Simulation summary

Task: estimate the r²SCAN result for CsMgIrF6 (Imma).
Answer: magnetic moment per atom 0.00 μB per atom

Task: estimate the PBE+U result for Ca2Ni5O8 (Immm).
Answer: crystal density 5.06 g/cm³ and electronic DOS g(EF) 0.51 per eV per atom

Task: estimate the HSE result for LiSrAs (P-62m).
Answer: calculated minimum direct band gap 1.93 eV

Q: What does GGA-PBEsol give for Li5Cu9Al2Si4 (P-4m2)?
A: The crystal density is 5.41 g/cm³ and the electronic DOS g(EF) is 0.20 per eV per atom.

Q: What does GGA-PBE give for BaIrAl4Si2 (P4/mmm) (no spin)?
A: The E_form is -0.54 eV atom⁻¹.

Task: estimate the HSE result for Rb2PbF6 (Fm-3m).
Answer: calculated minimum direct band gap 5.62 eV

Q: What does r²SCAN give for Ce2Si7 (Cmmm)?
A: The crystal density is 5.10 g/cm³, the energy relative to the most stable decomposition products is 150 meV/atom, the cohesive energy per atom is 4.81 eV atom⁻¹ and the electronic DOS g(EF) is 0.76 per eV per atom.

Q: What does r2SCAN+U give for NiMnF6 (Fm-3m)?
A: The crystal density is 3.49 g/cm³ and the energy relative to the most stable decomposition products is 36 meV/atom.

Q: What does PBEsol+DMFT at 600 K give for La2Mn2O5 (Cmcm) (double counting: following, kelvin: 600)?
A: The DMFT magnetic-ion character of the band-edge states (lesser of the two edge values, 0 if there is no gap or a broad band defines it) is 3 % and the site-averaged persistent magnetic moment μ_Mn in DMFT is 4.8 μ_B.

Q: What does r2SCAN linear response give for MnFeGaO4 (Imma) (transition: Curie)?
A: The linear-response Curie–Weiss temperature ΘCW is -1109 K and the magnon band width W_mag (linear-response method) is 123 meV.

Q: What does r²SCAN give for Gd2Ru3Os (P6_3/mmc)?
A: The bulk modulus B0 is 172 GPa.

In experiments on FeTeBr7 (P1), the volume is 33.42 Å³/atom (diffraction).
Task: estimate the r2SCAN+rVV10 result for FeTeBr7 (P1).
Answer: average volume per atom 32.7 A^3/atom

Q: What does r²SCAN give for K4Pb3O8 (R-3m)?
A: The E_form is -1.24 eV atom⁻¹.

Task: estimate the HSE result for WICl (P-1).
Answer: calculated band gap Eg 2.57 eV

Q: What does r2SCAN+U give for CuCo4O5 (P-1)?
A: The highest magnetic moment on any atom is 2.58 μ_B and the magnetisation μ0M is 0.00 T.

Task: estimate the r²SCAN result for KTcO(AsO4) (C2/c).
Answer: highest magnetic moment on any atom 1.37 μ_B, magnetisation μ0M 0.00 T and min(E_non-FM) − EFM -364 meV per magnetic atom

Task: estimate the r²SCAN result for KB2PO6 (P1).
Answer: E_form -2.48 eV atom⁻¹

When CaZrO3 (Pnma) is measured, the formation enthalpy is -3.662 eV/atom (298 K, Kubaschewski's thermochemical tables).
Q: What does GGA-PBE give for orthorhombic CaZrO3 (Pnma)?
A: The E_form is -3.29 eV atom⁻¹.

Task: estimate the r2SCAN+rVV10 result for MnNiSn (F-43m).
Answer: highest magnetic moment on any atom 3.79 μ_B, magnetisation μ0M 0.85 T, spin polarization ratio at the Fermi energy (absolute value) 16 % and min(E_non-FM) − EFM 90.2 meV per magnetic atom

Task: estimate the r²SCAN result for PtVO4 (I41md).
Answer: crystal density 8.30 g/cm³, energy relative to the most stable decomposition products 35 meV/atom and cohesive energy per atom 5.27 eV atom⁻¹

When FeCl3 (rhombohedral) is measured, the ordered moment is 4.3 μB (for Fe, neutron diffraction).
Q: What does r2SCAN+U+rVV10 give for FeCl3 (Immm)?
A: The highest magnetic moment on any atom is 4.02 μ_B, the magnetisation μ0M is 0.00 T and the min(E_non-FM) − EFM is -114 meV per magnetic atom.

Q: What does r2SCAN+rVV10 give for Ba4O3(OH)2 (P-3m1)?
A: The average volume per atom is 18.0 A^3/atom.

Task: estimate the r2SCAN linear response, Monte Carlo result for BaFe2Se4 (I4/m) (transition: Néel).
Answer: T_N (linear response) 398 K

Q: What does r²SCAN give for Al3BC3 (P6_3)?
A: The average volume per atom is 10.5 A^3/atom.

Task: estimate the GGA-PBE result for PrOS (Cmce).
Answer: E_form -2.49 eV atom⁻¹

Task: estimate the r²SCAN result for CoB2O4 (C2/c).
Answer: E_form -2.15 eV atom⁻¹

Q: What does r2SCAN+U give for RaBaFeWO6 (I-4m2)?
A: The highest magnetic moment on any atom is 3.46 μ_B, the magnetisation μ0M is 0.00 T and the min(E_non-FM) − EFM is -4 meV per magnetic atom.

Q: What does GGA-PBEsol give for CeAlSi (I41md)?
A: The log₁₀ T_Kondo (in K) is -1.0, the probability of the Ce 4f⁰ configuration (Kondo model) is 1 % and the 4f hybridization strength averaged over the 3 eV below the Fermi level is 68 meV.

Measurements on CsBaBr3 (phase not stated) find a density of 3.8 g/cm³ (single crystal, Eu-doped).
Task: estimate the HSEsol result for CsBaBr3 (C2/m).
Answer: calculated minimum direct band gap 5.26 eV, crystal density 4.12 g/cm³ and energy relative to the most stable decomposition products 29 meV/atom

Task: estimate the r²SCAN result for CrWO4 (C2/m).
Answer: highest magnetic moment on any atom 2.34 μ_B, magnetisation μ0M 0.00 T and min(E_non-FM) − EFM -38 meV per magnetic atom

Task: estimate the r2SCAN+U+rVV10 result for KMnWBr6 (P222_1).
Answer: highest magnetic moment on any atom 4.52 μ_B, magnetisation μ0M 0.00 T and min(E_non-FM) − EFM -117 meV per magnetic atom

Q: What does a learned potential, Reuss's bound at 300 K, on a structure that the potential relaxed and DFT didn't give for SmNbO4 (I4_1/amd)?
A: The Reuss-averaged bulk modulus BR at 300 K (ML potential) is 127.4 GPa.